First-principles data

Q: What does r2SCAN give for YbIrSi in Pnma?
A: The 5d-projected electron count per Yb site in the occupied bands is 2.1, the band center ε_5d − EF of occupied Yb states is -3.65 eV, the 4f-projected electron count per Yb site in the occupied bands is 13.5, the band center ε_4f − EF of occupied Yb states is -0.77 eV, the 5d-projected electron count per Ir site in the occupied bands is 8.0 and the band center ε_5d − EF of occupied Ir states is -3.13 eV.

Task: estimate the r2SCAN result for AmOBr in P4/nmm.
Answer: computed band gap 0.00 eV

Q: What does r2SCAN+rVV10 give for SbF3 in R-3?
A: The computed direct gap Eg^dir is 5.43 eV and the computed SOC-corrected band gap is 5.02 eV.
As measured, SbF3 (Ama2) has an optical gap of 4.3 eV (UV-vis-NIR absorption edge).

Q: What does r2SCAN give for MgZrTi in P4/nmm?
A: The net magnetization is 0.00 μB/atom.

Task: estimate the r2SCAN+rVV10 shifted to the HSE06 gap result for TlZnInCl4 in P21/m.
Answer: long-wavelength refractive index 2.01, high-frequency dielectric constant 4.04, refractive index n (λ = 589 nm) 2.08, Δn(λ → ∞) 0.067, birefringence at 589 nm 0.076 and V-number 19

Task: estimate the r2SCAN+rVV10 result for TlSbTeSe in R3m.
Answer: computed direct gap Eg^dir 0.16 eV and computed SOC-corrected band gap 0.00 eV

Task: estimate the r2SCAN result for Ca3In12Sn in P4/mmm.
Answer: N(EF) 0.46 per eV per atom

Task: estimate the r2SCAN result for Cu8Zn3 in C2/m.
Answer: mean atoms-in-molecules (AIM) charge on Cu -0.08 e and mean atoms-in-molecules (AIM) charge on Zn 0.22 e

Task: estimate the r2SCAN result for Mg14ZrCu in Amm2.
Answer: hyperbolic bandwidth 0.00 eV and absorptive part ε2 of the interband dielectric function averaged from 800 to 2500 nm 76

Task: estimate the r2SCAN result for CaYSc in C2/m.
Answer: maximum sphere-projected spin moment 0.22 Bohr magnetons

Task: estimate the r2SCAN result for YCo4Al8 in I4/mmm.
Answer: ⟨V_Bader⟩(Y) 14.6 Å^3, ⟨V_Bader⟩(Co) 21.0 Å^3 and ⟨V_Bader⟩(Al) 10.6 Å^3

Q: What does HSE06 give for Ag2MnBr6 in Pnnm?
A: The computed band gap is 0.00 eV.